Computed values

Formula; Space group; Case; Theory; Result; measured
CaLaSi2H2; #38; -; phonons alone in r2SCAN, at 300 K; r2SCAN electron mean free path at 300 K 7.3 nm; -
TiNbSbO6; C2; gap: G0W0, wavelength: 589, thickness: 500; r2SCAN with independent particles and G0W0's gap; "spread of the absorption onset energy E_onset between polarisations 0.30 eV; absorption coefficient at 589 nm 0.00 per μm; electronic contribution to the relative permittivity at the independent-particle level 5.29; Abbe number 20.6"; -
HgCdSiTe4; I-4; -; r2SCAN+rVV10; net magnetization 0.00 Bohr magnetons per atom; -
K2WS4; #62; -; r2SCAN+rVV10; "pressure coefficient of the mean refractive index 63.35 10⁻³ per GPa; max. stress optical coefficient (SOC) 40.06 per TPa; largest longitudinal-mode acousto-optic figure of merit 161.1 10⁻¹⁵ s³/kg; largest Brillouin scattering figure of merit n⁷p²/ρv 1969.6 10⁻⁹ m² s/kg"; -
Hf2(CN2)N2; P-3m1; -; r2SCAN meta-GGA; mean atomic volume 12.3 Å³ per atom; -
Sc2(CN2)3; #182; -; DD-r2SCANH; computed E_g 5.40 eV; -
TiNiB; #63; -; r2SCAN, from the Fermi surface; mean intraband plasma frequency 4.35 eV; -
Be2Br3F; P-31m; -; HSE06 hybrid DFT; computed minimum direct energy gap 6.54 eV; -
GaTeI; P21/c; -; HSE06 hybrid DFT; computed minimum direct energy gap 2.53 eV; -
ZrAs; #194; -; r2SCAN meta-GGA; formation enthalpy -1.30 eV atom⁻¹; -
BaMgTa2O6; #225; -; r2SCAN meta-GGA; computed E_g 0.00 eV; -
RbAu; #115; -; r2SCAN meta-GGA; formation enthalpy -0.28 eV atom⁻¹; -
BiCl3; #155; -; r2SCAN+D4; "mass per unit volume 4.51 g/cm^3; E_hull (compound itself excluded from the hull) 8 meV per atom"; BiCl3 (phase not stated): density 4.7 g/cm³ (298 K)
Ta2WOs; #123; -; DFT (PBEsol); bulk resistivity at room temperature 10.5 μΩ-cm; -
PtCdIn; P4/nmm; -; r2SCAN meta-GGA; "mass per unit volume 10.70 g/cm^3; cohesive energy E_c 3.51 eV atom⁻¹; DOS at the Fermi level 0.409 per eV per atom"; -
NbON; I41md; -; r2SCAN meta-GGA; mean atomic volume 13.2 Å³ per atom; NbON (P21/c): volume 10.65 Å³/atom (diffraction)